Simulation summary

[GFN1-xTB (tight binding)] In3AlNAs3 (Pmm2), at 2 GPa (remark: doubtful: it relaxed to a cell whose proportions differ from the given one's by over 8%): lowest optical phonon at the zone centre (negative if imaginary) = -40.74 cm⁻¹
[HSE06] Cs2HgClBr3 (Immm): calculated band gap = 2.2 eV
[r²SCAN] SrSc2O4 (strontium scandate) (Cmcm): lattice constant a = 3.179 Å, lattice constant b = 10.45 Å, lattice constant c = 10.60 Å, density = 4.557 g/cm³, mean distance to the nearest neighbour = 2.145 Å, mean distance from Sc to its 6 nearest neighbours = 2.150 Å; vs lab value: SrSc2O4 (Pnma): density 4.59 g/cm³
[HSE06] In5Ga2P5As2 (R3m), at 3 GPa: calculated band gap = 1.0 eV
[SCAN0] InGa3Sb3As (Pmm2), +1.5% uniaxial strain along [100], other dimensions held: calculated band gap = 0.2 eV
[PBEsol] Al (aluminum) (R-3m): volume = 16 Å³ per atom; vs lab value: Al (Fm-3m): volume 16.60 Å³/atom (diffraction)
[EAM (force field)] Zr4TaAl (Amm2): shear modulus (Hill average) = 21.97 GPa, Young's modulus (Hill average) = 60.93 GPa, highest zone-centre vibration of the computed cell = 219.5 cm⁻¹, Poisson's ratio (Hill average) = 0.387, longitudinal speed of sound in a polycrystal = 4.047 km/s, transverse speed of sound in a polycrystal = 1.740 km/s
[r²SCAN] MgCdS2 (P3m1), -2% uniaxial strain along [1-100]: lowest optical phonon at the zone centre (negative if imaginary) = 62.35 cm⁻¹
[r2SCAN+D3(BJ)] MgVI4 (R-3m), +3.6% uniaxial strain along [11-20]: magnetic moment = 0.5 μB per atom
[vdW-DF-cx] BeTe (beryllium telluride) (F-43m): volume = 22 Å³ per atom
[PET-OMAD-S (machine-learned potential)] PbTiO3 (PTO) (P21/m) (remark: without LO-TO splitting): highest zone-center phonon = 771 cm⁻¹; vs lab value: PbTiO3 (tetragonal, P4mm): highest zone-centre phonon 794 cm⁻¹ (single crystal, A1(LO3) mode, Raman)
[r²SCAN] KSnGaF6 (P312): formation energy = -2.7 eV per atom
[HSE06] PtS (P42/m): lattice constant a = 6.431 Å, lattice constant c = 6.597 Å, density = 11.06 g/cm³, mean distance to the nearest neighbour = 2.319 Å, shortest distance from S to its first shell of neighbours = 2.307 Å, longest distance from S to its first shell of neighbours = 2.346 Å; vs lab value: PtS (P42/mmc): density 10.1 g/cm³
[r²SCAN] InGaAl2Sb3As (Cm) (remark: doubtful: the gap is so narrow that the bands may be inverted): hole mass (harmonic mean over directions) = 0.082 m_e
[BLYP] Y4ZnSi3 (P4/mmm): formation energy = -0.4 eV per atom
[PBEsol] TiVWN3 (P-6): elastic constant C33 = 909.6 GPa, elastic constant C44 = 266.7 GPa, Poisson's ratio (Hill average) = 0.196, longitudinal speed of sound in a polycrystal = 8.537 km/s, transverse speed of sound in a polycrystal = 5.248 km/s, elastic Debye temperature = 821.6 K